Within PET-OMat-S (machine-learned potential), NiIrCu6 [P4/mmm] (+2% biaxial strain in the (001) plane) is found to have a volume of 12.1 Å³/atom. Co3Ge3PdSi [Cm] ((100) plane strained biaxially by -1.6%) was studied in MACE-MPA-0 (machine-learned potential), where its volume equals 13.6 Å³/atom. the Sc-Au compound Sc5Au3 [P4/mmm] was studied in HSE06, where its volume equals 21.3 Å³/atom. ordered MgSn0.5Si0.5N2 [I-42m] (-0.5% uniaxial strain parallel to [001]) was studied in GGA-PBEsol, where its volume equals 12.1 Å³/atom. In the lab, La2O3 (Ia-3) shows a volume of 18.62 Å³/atom (diffraction). La2O3 [Pnma] was studied in PET-MAD-S 1.6 (machine-learned potential), where its volume equals 15.6 Å³/atom. ordered Y2SiSe0.5S0.5 [R3m] was studied in r²SCAN, where its volume equals 24.7 Å³/atom. the Pd-Pt-Al compound Pd3Pt9Al4 [Amm2] was studied in r²SCAN, where its volume equals 14.7 Å³/atom. the La-Zn-Ga compound LaZn4Ga2 [Cmmm] (at p = 5 GPa) was studied in HSE06, where its volume equals 17.4 Å³/atom. Ni7GaAs2 [I4/mmm] (+2% biaxial strain in the (001) plane) was studied in r²SCAN, where its volume equals 12.4 Å³/atom. Within LAK, RaBi2O6 [P-31m] is found to have a volume of 18.5 Å³/atom. C5GePb5Sn [Pmm2] was studied in r²SCAN+rVV10, where its volume equals 20.3 Å³/atom. AsInO4 [P21/c] was studied in SevenNet-l3i5 (machine-learned potential), where its volume equals 11.3 Å³/atom.